full-Heusler SnTiPd$_2$ by r²SCAN+D4 => atomic volume 16.4 Å³ per atom
PrB6 in Pm-3m by SCAN => atomic volume 10.1 Å³ per atom [observed: volume = 10.00 Å³/atom (diffraction)]
B1 hafnium(III) nitride by r²SCAN+D4 => atomic volume 11.5 Å³ per atom [observed: volume = 11.53 Å³/atom (diffraction)]
In$_2$Li$_2$SiSe$_6$ in Cc by r²SCAN+D4 => heat of formation -0.90 eV atom⁻¹
BaLiB$_9$O$_{15}$ in R$\bar{3}$c by BLYP => calculated direct band gap 5.62 eV
C15 NbCo2 in Fd-3m by optB86b-vdW => total magnetic moment per atom 0.00 μB/atom
low-barium disilicate by RPBE => static ε$_r$ 9.9 [observed: static permittivity = 6.7 (polycrystal, 92% dense, Hakki-Coleman resonator)]
zinc-blende ZnS in F$\bar{4}$3m by revPBE+D3 => highest phonon frequency as q → 0 including the nonanalytic term 348 cm-1, LO phonon frequency at Γ 348 cm-1 [observed: zone-centre LO phonon = 352 cm⁻¹ (cubic, 300 K)]
dinickel phosphide in P$\bar{6}$2m by DFT-HSE06 => Ni spin moment 0.00 μ_B
spinel Rh$_2$CuS$_4$ by vdW-DF-cx => atomic volume 16.6 Å³ per atom [observed: volume = 16.76 Å³/atom (diffraction)]
rock-salt potassium hydride by DFT-HSE06 => calculated energy band gap 4.50 eV
CsNO3 in P31 by r²SCAN+D4 => a 10.823 Å, c-axis lattice parameter 7.668 Å [observed: a = 10.902, c = 7.74 Å (diffraction)]
half-Heusler CdLiP by vdW-DF3-opt2 => a 6.077 Å [observed: a = 6.087 Å (MgAgAs type)]
manganese(II) niobate in Pbcn by PBE+D3 (remark: D3 may have made this false) => heat of formation -2.45 eV atom⁻¹
caesium thiocyanate in Pnma by PBE0 => calculated direct band gap 6.22 eV
Ruddlesden–Popper Sr3Ti2O7 in I4/mmm by MS2 => a 3.899 Å, c-axis lattice parameter 20.334 Å [observed: a = 3.902, c = 20.371 Å (powder, X-ray diffraction)]
calcium metavanadate in C2/m by DFT (LDA) => calculated energy band gap 2.78 eV
ferruccite (NaBF4) in Cmcm by vdW-DF-cx => heat of formation -3.01 eV atom⁻¹ [observed: formation enthalpy = -1843.5 kJ/mol (298 K)]
Au in Fm-3m by vdW-DF2 => a 4.345 Å [observed: a = 4.07 Å (fcc, 298 K)]
ZrLa$_2$S$_5$ in Pnma by revPBE => heat of formation -1.92 eV atom⁻¹
Mn2Al3Si3O11(OH)3 in P21/m by r²SCAN+D3 (remark: D3 may have made this false) => atomic volume 9.0 Å³ per atom [observed: volume = 9.33 Å³/atom (diffraction)]
Ag$_2$RbSbS$_4$ in P3$_2$21 by r²SCAN+D3 => atomic volume 26.2 Å³ per atom [observed: volume = 26.49 Å³/atom (diffraction)]
NbS$_2$Cl$_2$ in C2/m by r²SCAN0 => atomic volume 22.9 Å³ per atom [observed: volume = 21.75 Å³/atom (diffraction)]
Co2B in I4/mcm by DFT-PBE => a 4.952 Å, c-axis lattice parameter 4.263 Å [observed: a = 5.016, c = 4.22 Å (CuAl2 type, X-ray powder diffraction)]
Li$_2$WO$_6$Te in P2$_1$/c by LAK => calculated direct band gap 4.30 eV
LuCo3B2 in P6/mmm by B3LYP => Co spin moment 0.88 μ_B
NbCuK$_2$S$_4$ in Fddd, on the r2SCAN+rVV10 structure by HSE06 with spin-orbit coupling => calculated direct band gap 3.20 eV
orthorhombic α-cuprous thiocyanate by vdW-DF-cx => atomic volume 15.9 Å³ per atom [observed: volume = 16.53 Å³/atom (diffraction)]
monoclinic CuO in C2/c by MS2 => Cu spin moment 0.63 μ_B [observed: ordered moment = 0.65 μB (for Cu)]
cubic Laves phase Ir$_2$Ho by r²SCAN+D4 => a 7.487 Å [observed: a = 7.503 Å (diffraction)]
perovskite holmium orthocobaltite by RPBE (remark: 4f levels left out) => calculated energy band gap 0.40 eV
dicalcium cuprate in Immm by r²SCANh => Cu spin moment 0.60 μ_B [observed: ordered moment = 0.1 μB (for Cu, approximate value)]